Computed values

formula	space group	method	E_form [eV atom⁻¹]	experiment
As32Be16Si15Ti	I-4, tetragonal	r2SCANh	-0.31	-
AgPd9Ta2	I4/mmm, tetragonal	DFT-r2SCAN	-0.37	-
CuCd2GaTe4	I-42m	r2SCAN+rVV10	-0.39	-
Fe2Zn	Cmcm, orthorhombic	DFT-r2SCAN	0.04	-
ScZr3	Pm-3m, cubic	DFT-r2SCAN	0.06	-
Na3O6SbSr2	C2/m, monoclinic	DFT-r2SCAN	-2.20	-
Bi11NbO48Sc12	C2, monoclinic	r2SCANh	-2.23	-
CuNi4Tb	Cmmm, orthorhombic	DFT-PBEsol	-0.30	-
ScSn6Te8	R-3, rhombohedral	r2SCAN+rVV10	-0.37	-
PtSe7Ta2	C2/m, monoclinic	r2SCAN+D4	-0.72	-
MgNb2Ru3	P-3m1, trigonal	DFT-r2SCAN	-0.40	-
Ba2O3Pb	P-1, triclinic	DFT-r2SCAN	-2.27	-
Cu2GeSe2Te	Imm2, orthorhombic	DFT-r2SCAN	-0.24	-
YBi7Ti16O44	P1	r2SCANh	-2.86	-
rock salt PY	-	r2SCAN+rVV10	-1.89	formation enthalpy = -73.7 kcal/mol (NaCl type)
Ge2HfO6	P4_2/mnm, tetragonal	DFT-HSE06	-2.25	-
Ag2MgSiTe4	I-42m, tetragonal	r2SCAN+rVV10	-0.29	-
CY2 electride	R-3m, rhombohedral	DFT-r2SCAN	-0.42	-
O8Sn3Ti	Immm, orthorhombic	DFT-r2SCAN	-2.21	-
Zn8Sc15SbO32	R-3m	DFT-HSE06	-2.93	-
As3Ca5ClO12	P6_3, hexagonal	DFT-r2SCAN	-2.55	-
NpPd2Si2	I4/mmm	DFT-r2SCAN	-0.84	-
AgBO4Zn2	I-42m, tetragonal	DFT-r2SCAN	-1.63	-
IrMg2NiO6	R3, rhombohedral	DFT-r2SCAN	-1.73	-
GeRb2Te4Zn	C2/c, monoclinic	DFT-HSE06	-0.71	-
Au5La2Sn3	C2/c, monoclinic	DFT-r2SCAN	-0.65	-
Na2Mg2C12O12·2H2O	P2_1/c, monoclinic	DFT-r2SCAN	-1.23	-
SrAl2Si2	P-3m1	DFT-r2SCAN	-0.36	-
O32Si7Sr16W	P1, triclinic	r2SCAN0	-3.23	-
Ruddlesden-Popper O4Sr2Ti	-	r2SCAN+rVV10	-3.42	formation enthalpy = -2288 kJ/mol (298 K, Kubaschewski's thermochemical tables)
YBCO-247 (Ba4Y2Cu7O15)	-	DFT-r2SCAN	-1.97	-
AsTe3Zr3	P2_1/m, monoclinic	DFT-PBEsol	-1.01	-